When BaYCu2Pb2 (P-3m1) is calculated with DFT (r2SCAN), the formation energy is -0.48 eV atom⁻¹.
When Ge$_3$Hf$_4$Ru$_8$Sn (Pm$\bar{3}$m) is calculated with DFT-PBEsol, the cell volume per atom is 15.1 Å³ per atom.
When La2FeIn (P4/mmm) is calculated with PBEsol+SOC, the magnetic moment per atom is 0.24 μB per atom.
When Co$_2$Mo (I4$_1$/amd) (at the lattice parameters of TaCo$_2$) is calculated with SOGGA, the magnetic moment per atom is 0.24 μB per atom.
We ran DFT (r2SCAN) on silver tetracyanoborate (P$\bar{4}$3m) (6 GPa) and found that its m$_e$* is 2.80 m_0.
We ran DFT (r2SCAN) on BaPt$_2$Si (P6$_3$/mmc) and found that its C$_{33}$ is 116.8 GPa, its C$_{44}$ is 19.24 GPa, its Poisson's ratio ν$_H$ in the Hill approximation is 0.367, its polycrystalline longitudinal sound velocity is 3.476 km/s, its v$_t$ (polycrystal) is 1.592 km/s and its θ$_D$^el is 188.5 K.
We ran PET-OMat-S (machine-learned potential) on Ag$_3$AsSSe$_3$ (Cm) (remark: without LO-TO splitting) and found that its ω$_{max}$(Γ) is 360 cm⁻¹.
When Mo$_2$NTi (P6$_3$/mmc) is calculated with DFT-PBEsol (remark: doubtful), the unit cell dimension c is 13.80 angstrom.
When O3-lithium chromium oxide (uniaxial strain ∥ [0001]: +1.6%, transverse dimensions constant) is calculated with DFT-PBEsol (remark: not the ground state), the average distance from each atom to its closest neighbor is 2.031 angstrom, the smallest first-neighbour distance of lithium is 2.146 angstrom and the distance from lithium to the furthest atom in its first coordination sphere is 2.146 angstrom.
We ran r2SCAN+D3(BJ) on C$_8$O$_4$Se$_2$ (Pnnm) and found that its unit cell dimension a is 4.036 angstrom, its b is 8.894 angstrom, its unit cell dimension c is 11.56 angstrom, its crystallographic density D$_x$ is 2.545 g cm⁻³, its average distance from each atom to its closest neighbor is 1.347 angstrom and its smallest first-neighbour distance of carbon is 1.200 angstrom. Experiment gives it a = 4.155, b = 8.943, c = 11.601 Å (diffraction, on the paper's own axes).
We ran DFT-PBEsol on KLa$_2$O$_4$Rb (P$\bar{6}$m2) (remark: doubtful) and found that its m$_e$* is 0.85 m_0.
We ran mBEEF on Ir$_3$Ni$_4$ (C2/m) and found that its theoretical bandgap is 0.00 eV.
When Mg2In2O5 (P63/mmc) is calculated with DFT-PBEsol, the arithmetic mean of the Voigt and Reuss shear moduli is 44.18 GPa, the Young's modulus (Voigt–Reuss–Hill average) is 119.7 GPa, the C$_{11}$ is 212.6 GPa, the C$_{12}$ is 145.3 GPa and the C$_{13}$ is 81.03 GPa.
We ran hybrid DFT (HSE06) on BaCo$_2$O$_5$Y (P4/mmm) (ferromagnetically ordered) and found that its largest atomic spin magnetic moment is 2.923 μ_B.
We ran vdW-DF3-opt1 on tetragonal WO3 (P4/ncc) and found that its cell volume per atom is 13.4 Å³ per atom. As measured, WO3 (P4/ncc) has a volume of 13.74 Å³/atom (diffraction).
When CaGePt$_2$Zn (P4/nmm) is calculated with AM05, the cell volume per atom is 18.1 Å³ per atom.
We ran MACE-MPA-0 (machine-learned potential) on Cr$_6$HfP$_4$ (P$\bar{6}$m2) and found that its C$_{44}$ is 111.8 GPa, its Poisson's ratio ν$_H$ in the Hill approximation is 0.307, its polycrystalline longitudinal sound velocity is 6.074 km/s, its v$_t$ (polycrystal) is 3.206 km/s and its θ$_D$^el is 460.9 K.
We ran DFT (r2SCAN) on FePt4PdAs (P4/mmm) (on the lattice of FePt4PdP) and found that its magnetic moment per atom is 0.00 μB per atom.
We ran HSE06+D3(BJ) on Nb$_2$Se$_8$TaW (Pmm2) and found that its formation energy is -0.86 eV atom⁻¹.
We ran rev-vdW-DF2 on D03 triiron silicide (spin polarization neglected) and found that its theoretical bandgap is 0.00 eV. In the lab, Fe3Si (Fm-3m) shows a band gap of 0 eV (metallic, no gap).
When Li$_5$NaS$_6$ (R32) is calculated with MVS, the m$_e$* is 0.34 m_0.
We ran r2SCAN+rVV10 on BrCN (P4/nmm) and found that its m$_e$* is 0.70 m_0.
We ran DFT (r2SCAN) on InPd$_2$Pt$_3$ (Fddd) (5 GPa) and found that its unit cell dimension a is 5.640 angstrom, its b is 7.840 angstrom, its unit cell dimension c is 16.77 angstrom, its crystallographic density D$_x$ is 16.35 g cm⁻³, its average distance from each atom to its closest neighbor is 2.758 angstrom and its smallest first-neighbour distance of indium is 2.771 angstrom.
We ran DFT (r2SCAN) on AlAu3O6 (P-1) and found that its crystallographic density D$_x$ is 9.681 g cm⁻³, its average distance from each atom to its closest neighbor is 1.927 angstrom, its unit cell dimension a is 4.392 angstrom, its b is 5.487 angstrom, its unit cell dimension c is 5.487 angstrom and its average distance from the Al site to its 6 nearest neighbors is 1.903 angstrom.